compound; space group; system; expt.; theory; remark; result
C54 TiSi₂; Fddd; (010) face, d_slab = 4.1 Å; -; PET-OMAD-S (machine-learned potential); -; E_surf 2.26 J m-2
AuHg₃SO; Pmm2; -; -; MACE-MPA-0 (machine-learned potential); doubtful: it includes the strain energy of another functional's geometry; E_mix (ref. AuHg₃O₂ and AuHg₃S₂, both Pmma) -23.75 meV atom⁻¹
InAl4P3As2; Imm2; Zn substituting for Al (site 3 of 4), 1 in 12; -; PET-OMAD-S+D3(BJ) (machine-learned potential); -; substitution energy E_sub 1.14 eV
TiSnS₂Se₂; P2/m; niobium at the tin position, 1 of 4 replaced; -; PBE+D3(BJ); -; density of states N(E) averaged over approximately EF ± 0.4 eV 0.318 states/eV per atom
In₂AlGaSb₄; Pm; -; -; DFT-LDA; -; K0 49 GPa
Ga2AlAs3; Imm2; (010) surface, 12.1 Å film; -; r2SCAN meta-GGA; -; electron affinity (EA) 4.19 eV
GaVC₂; R3m; (11-20) face, d_slab = 9.8 Å; -; DFT (PBEsol); -; E_surf 1.98 J m-2
wurtzite-derived β-CuGaO₂; -; (100) face, d_slab = 13.3 Å; -; r2SCAN meta-GGA; -; ionization energy 5.04 eV
ferroelectric NaNO₂; -; (110) face, d_slab = 8.9 Å; -; DFT (PBE); -; E_surf 0.16 J m-2
In₅P₂As₂Sb; I-4m2; (100) face, d_slab = 6.4 Å; -; DFT-LDA; -; E_surf 0.68 J m-2
MgMn₆Ge₆; P6/mmm; -; ordered moment 2.02 μB (for Mn, 1.4 K, neutron powder diffraction); DFT (PBEsol); -; "density of states N(E) averaged over approximately EF ± 0.4 eV 0.681 states/eV per atom; electron spin polarization in an energy window around EF 2.43 %; largest single-site spin moment (m_max) 1.965 μB"
HfSnS₄; Imma; aluminum at the tin position, 1 of 4 replaced; -; DFT (PBE); doubtful: it includes the strain energy of another functional's geometry; substitution energy E_sub -0.77 eV